HSE06+D3(BJ) predicts that monoclinic AlBrS in P21/m has a computed bandgap of 4.01 eV. HSE06 hybrid DFT gives rhombohedral ordered Hf0.5Ti1.5CN in R-3m a computed bandgap of 0.00 eV. r2SCAN meta-GGA predicts that SnCd4S2Te3 in I4mm (on the lattice of SnGe4S2Te3) has a computed bandgap of 0.00 eV. When unstrained Cl6Cs2Pt (Fm-3m) is measured, the optical gap is 2.16 eV (powder). DFT (PBEsol) predicts that vacancy-ordered double perovskite Cl6Cs2Pt in Fm-3m (+1.6% uniaxial deformation along [110], cell otherwise fixed) has a computed bandgap of 1.97 eV. r2SCAN meta-GGA gives monoclinic ordered SrCuCrTe0.5S2.5 in Pm a computed bandgap of 0.41 eV. HSE06 hybrid DFT gives monoclinic La7O12Y in Pm (+1.6% (001) biaxial strain) a computed bandgap of 3.90 eV. DFT (PBEsol) gives trigonal ordered Zn0.5Cd0.5Se0.5Te0.5 in P3m1 a computed bandgap of 0.66 eV. M06-SX gives monoclinic C2Cl6Zn in P21/c (P = 2 GPa) a computed bandgap of 4.92 eV. Experiment gives YZn (Pm-3m) a band gap of 0 eV (a metal, no gap). DFT (PBEsol) predicts that CsCl-type YZn has a computed bandgap of 0.00 eV. HSE12s predicts that tetragonal CoIr3 in I4/mmm (under uniaxial strain of -2% in the [001] direction) has a computed bandgap of 0.00 eV. DFT (PBEsol) predicts that orthorhombic Hf2Rh2Zn in Immm (constrained to the Hf2Co2Zn lattice) has a computed bandgap of 0.00 eV. DFT (PBEsol) predicts that orthorhombic Ge2InTe3 in Immm (-1.5% (001) biaxial strain) has a computed bandgap of 0.00 eV. HSE06 hybrid DFT predicts that In2Ga2Sb3As in R3m has a computed bandgap of 0.00 eV. TASK predicts that rhombohedral PPt in R-3m (-1.5% (0001) biaxial strain) has a computed bandgap of 0.00 eV. vdW-DF2 gives triclinic Co2HfSc2Zr2 in P1 (under uniaxial strain of +2% in the [100] direction) a computed bandgap of 0.00 eV. HSE06 hybrid DFT gives Th3P4-type La3S4 a computed bandgap of 0.00 eV. HSE06 hybrid DFT gives tetragonal ordered K0.5Na0.5AlGe in P4mm (P = 4 GPa) a computed bandgap of 0.00 eV. HSE06 hybrid DFT gives Ga8N3As4Sb in P3m1 a computed bandgap of 0.00 eV. In experiments on Ba2IrO4 (I4/mmm), the band gap is 0.11 eV (film, 295 K, optical absorption edge). rev-vdW-DF2 gives tetragonal Ba2IrO4 in I4/mmm a computed bandgap of 0.00 eV. DFT-LDA predicts that tetragonal RuTa4 in I4/m has a computed bandgap of 0.00 eV. SCAN+rVV10 gives rhombohedral ordered Sn1.5Ge0.5Pb5 in R3m a computed bandgap of 0.00 eV. PBEsol+D3 gives triclinic C12H8Br2AuN4 in P-1 (P = 7.5 GPa) a computed bandgap of 0.00 eV. BEEF-vdW gives YGa in Cmcm (+1% uniaxial strain along [100]) a computed bandgap of 0.00 eV. HSEsol gives monoclinic O7PbTi3 in P21/m (under uniaxial strain of -2% in the [100] direction) a computed bandgap of 3.22 eV.